With OFR2, we obtain for RuCuAl2 (R3m) (cell parameters taken from AgCuAl2) (remark: doubtful) a Fermi-surface average of vF of 4.432 10⁵ m/s. Calculations on silicon carbide (Cmmm) (at 4 gigapascals) with rev-vdW-DF2 yield an average volume per atom of 14.1 Å3/atom. In experiments on SiC (24-layer polytype, R3m) at ambient pressure, the volume is 10.37 Å³/atom (diffraction). Calculations on MgBeSi2As4 (I-4) with PET-OMAD-S (machine-learned potential) yield a Voigt–Reuss–Hill shear modulus of 36.65 GPa, an aggregate Young's modulus Y (VRH) of 93.32 GPa, a C11 of 102.2 GPa, a C12 of 50.99 GPa, a C13 of 52.41 GPa and a C33 of 101.2 GPa. Calculations on MoCo2 (Immm) ((001) biaxial strain, ε = +3%) with GGA-PBEsol (remark: without LO-TO splitting) yield a maximum zone-center phonon frequency (no LO-TO splitting) of 237 cm^-1. With MACE-MPA-0 (machine-learned potential), we obtain for A15 Nb3Ir ((001) biaxial strain, ε = +1%) a lowest optical phonon frequency at Γ (imaginary shown as negative) of 68.86 cm^-1. With HSE, we obtain for Ag2GeSiSe4 (Fmm2) an electron band mass of 0.31 m_0. Calculations on HfIrRhNi (Pmmm) with r²SCAN+rVV10 yield a formation energy per atom of -0.73 eV/atom. Calculations on Pb5Sb2OTe (P4/mmm) with r²SCAN yield a N(E) within ~0.2 eV of EF of 0.111 states/eV per atom. Calculations on Ba2SrO3 (Cmcm) (at 1.5 gigapascals) with DFT-LDA yield an average volume per atom of 18.0 Å3/atom. Calculations on Cu3Ni (Pmm2) with MACE-MPA-0 (machine-learned potential) yield a formation energy per atom of 0.02 eV/atom. With r²SCAN, we obtain for Li2MgZnBi2 (P-4m2) (remark: doubtful: the gap is so narrow that the bands may be inverted) an electron band mass of 0.02 m_0. Calculations on MgY3N (Pm-3m) ((001) biaxial strain, ε = +3%) with HSE yield an energy relative to the unstrained structure of 13.22 meV/atom and a ⟨σ∥⟩ (tension positive) of 3.309 GPa. With r²SCAN, we obtain for Ga3Al2Sb5 (Imm2) an average volume per atom of 29.1 Å3/atom. With HSEsol, we obtain for Pd5In (P2/m) an average volume per atom of 15.1 Å3/atom. With r²SCAN, we obtain for Fe2In3 (P-3m1) a N(E) within ~0.2 eV of EF of 0.327 states/eV per atom, a spin polarisation in the vicinity of the Fermi level of -29.37 % and a highest spin magnetic moment among all atomic sites of 2.707 μB. Calculations on Sr5Ga (P4/mmm) with HISS yield a N(E) within ~0.2 eV of EF of 0.777 states/eV per atom.